Al1 Co1 Li2 O4 (P2/m) by HSE06 -> average volume per atom 7.9 Å³ per atom
Al1 Cu1 O6 Sn2 (R3), at 8 GPa by rigid-ion Morse (force field) -> average volume per atom 9.9 Å³ per atom
Bi2 Pd1 (Fm-3m) by optB88-vdW -> average volume per atom 27.3 Å³ per atom; vs experimental value: Bi2 Pd1 (I4/mmm): volume = 24.46 Å³/atom (diffraction)
Cd3HgSe2Te2 (P3m1) by PET-OMat-S (machine-learned potential) -> average volume per atom 33.2 Å³ per atom
Lu1 S4 Sc2 (C2/m) by r2SCAN+SOC -> average volume per atom 20.9 Å³ per atom
Sn1 V1 Zr1 (I4/mmm) by PET-OMat-S (machine-learned potential) -> average volume per atom 19.8 Å³ per atom
Ta2Al (I4/mmm) by OFR2 -> average volume per atom 17.1 Å³ per atom
Ir3 Ru1 Sr8 (Pm-3m), ε_[111] = +1%, uniaxial by r2SCAN -> average volume per atom 31.4 Å³ per atom
In2 S1 Sc2 (R-3m), ε_[11-20] = -0.5%, uniaxial by r2SCAN -> average volume per atom 22.5 Å³ per atom
Ba1 C2 N2 Se2 (C2/c) by PBEsol -> average volume per atom 22.6 Å³ per atom
Hg1 Te3 Zn2 (I212121) by PET-OMat-S (machine-learned potential) -> average volume per atom 28.5 Å³ per atom
Au2 Ir1 Ru1 (I-4m2) by OFR2 -> average volume per atom 15.3 Å³ per atom
Ti2PtSi2 (P4/mbm) by PBEsol -> average volume per atom 14.5 Å³ per atom
Pd5 Ti3 (P4/mmm), under biaxial strain of +3% in the (001) plane by MEAM (force field) -> average volume per atom 15.6 Å³ per atom
Ag1 Sb3 (R-3m) by r2SCAN+D3(BJ)-ATM -> average volume per atom 25.9 Å³ per atom
Co1 O7 P2 Zn1 (P1) by HISS -> average volume per atom 11.1 Å³ per atom; vs experimental value: Co1 O7 P2 Zn1 (P21/c): volume = 10.92 Å³/atom (294 K, diffraction)
Ga4 Mn1 (Im-3m), under biaxial strain of -1% in the (111) plane by r2SCAN -> average volume per atom 17.0 Å³ per atom
Cd1 Pb3 Se4 (C2/m), under biaxial strain of -1.5% in the (010) plane by PBEsol -> average volume per atom 26.4 Å³ per atom
Br6 S1 Tl2 (Fm-3m) by LDA -> average volume per atom 26.7 Å³ per atom
CsNaIn2Si2 (P4mm) by r2SCAN -> average volume per atom 30.9 Å³ per atom
2H-germanium by r2SCAN -> average volume per atom 22.8 Å³ per atom; vs experimental value: Ge (Fd-3m): volume = 22.64 Å³/atom (298 K, diffraction)
Cd2 Mg1 S3 (I-4m2), ε_[001] = +0.5%, uniaxial by LDA -> average volume per atom 23.1 Å³ per atom
Hg1 S2 Zn1 (Pna21), under biaxial strain of +2% in the (001) plane by PBEsol -> average volume per atom 22.6 Å³ per atom
Br1 Te1 Y1 (Pmmn), under biaxial strain of +2% in the (001) plane by LDA -> average volume per atom 33.3 Å³ per atom